DFT results

| formula | space group | case | experimental value | method | remark | result |
|---|---|---|---|---|---|---|
| Ga2Al2N3As | No. 6 | uniaxially strained by +1% along [100] | - | PET-OMAD-S (machine-learned potential) | - | strain energy Es 0.930 meV atom⁻¹; uniaxial normal stress (compression negative) 2.174 GPa |
| Y2Ga3AlN6 | No. 8 | - | - | WC | - | calculated minimum direct band gap 1.752 eV |
| Na4Ag2SbAs | No. 38 | - | - | r2SCAN meta-GGA | - | calculated energy gap 0.96 eV |
| V4CN3 | Pmmm | - | - | DFT-LDA | - | calculated energy gap 0.00 eV |
| SnPbGe2 | No. 160 | - | - | GGA-PBEsol | - | density of electronic states g(E) within roughly 0.2 eV on either side of the Fermi level 0.112 states/eV per atom; Drude plasma energy ħω_p averaged over directions 2.167 eV; in-plane Drude plasma frequency 2.125 eV; ωp ∥ c 2.249 eV; directionally averaged resistivity–mean free path product 76.28 10⁻¹⁶ Ω m²; in-plane ρ0 × λ (⊥ c) 79.15 10⁻¹⁶ Ω m² |
| Pb2ZrTiO6 | No. 87 | -1.6% (001) biaxial strain | - | DFT-LDA | - | calculated energy gap 1.98 eV |
| Ge2As2Te5 | P-3m1 | +2.4% biaxial strain in the (0001) plane, other dimensions held | - | DFT-LDA | - | lowest Γ-point phonon frequency excluding acoustic modes (imaginary reported as negative) -73.43 cm-1 |
| HfTiSi4 | No. 38 | - | - | GGA-PBEsol | - | density of electronic states g(E) within roughly 0.2 eV on either side of the Fermi level 0.238 states/eV per atom |
| hexagonal FeGe | No. 191 | FM | FeGe (cubic B20, P213): saturation moment per atom 0.5 μB | GGA-PBEsol | - | net magnetization 0.67 μ_B/atom |
| cubic ZrO2 | Fm-3m | at 6 GPa | - | RPBE | - | harmonic average of the effective mass of holes over crystal directions 0.709 mₑ |
| ZnIn2S4 | - | sheet, +1.2% biaxial strain in its plane | - | GGA-PBE | - | lowest Γ-point phonon frequency excluding acoustic modes (imaginary reported as negative) 21.40 cm-1 |
| Sn2GeSiO8 | No. 82 | - | - | DFT-LDA | - | me* 0.21 mₑ |
| Tl2Ba2CuO6 | I4/mmm | - | Tl2Ba2CuO6 (Cmce): volume 15.87 Å³/atom (diffraction) | MACE-MPA-0 (machine-learned potential) | - | cell volume per atom 16.7 Å^3/atom |
| MgAg2 | No. 63 | pressurized to 8 GPa | - | WC | - | calculated energy gap 0.00 eV |
| BaSrHfNbO6 | No. 216 | - | - | GGA-PBE | - | density of electronic states g(E) within roughly 0.2 eV on either side of the Fermi level 0.233 states/eV per atom |
| Ti4CoNi3Si4 | Pm | -1% biaxial strain in the (001) plane | - | GGA-PBE | - | lattice constant a 6.092 Å; lattice constant b 3.624 Å; unit-cell parameter c 7.067 Å; D_calc 5.734 g/cm³; nearest-neighbor distance averaged over all atoms 2.385 Å; shortest Si–neighbor distance in the first coordination shell 2.279 Å |
| wurtzite AlAs | No. 186 | in the unit cell of GaAs | unstrained AlAs (F-43m): bulk modulus 74 GPa (X-ray diffraction in a diamond anvil cell) | GGA-PBE | - | bulk modulus K 65 GPa |
| theta-Al2O3 | C2/m | +3.38% shear strain between [001] and [010] | unstrained Al2O3 (θ, C2/m): band gap 7.4 eV | vdW-DF2 | - | calculated energy gap 4.36 eV |
| HfSiO4 | No. 187 | +1% (10-10) biaxial strain | unstrained HfSiO4 (I41/amd): volume 10.73 Å³/atom (diffraction) | r2SCAN meta-GGA | - | cell volume per atom 23.1 Å^3/atom |
| Ni2P2S3Se3 | No. 146 | - | - | SCAN | - | calculated energy gap 1.58 eV |
| Al3BAs4 | P-43m | - | - | DFT-LDA | doubtful | one-third of the trace of the high-frequency dielectric tensor 10.84 |
| SnGe2Si2 | Cm | - | - | GFN1-xTB (tight binding) | without LO-TO splitting | top zone-centre optical mode 455 cm-1 |
| MoS2 | - | freestanding sheet, +0.75% uniaxial strain along the shortest lattice vector | - | GGA-PBEsol | - | lowest Γ-point phonon frequency excluding acoustic modes (imaginary reported as negative) 283.6 cm-1 |
| SnZr5N8 | R-3m | - | - | MACE-MPA-0 (machine-learned potential) | - | G_VRH 55.62 GPa; VRH Young's modulus 148.9 GPa; C11 258.1 GPa; C12 119.1 GPa; C13 102.2 GPa; C33 225.5 GPa |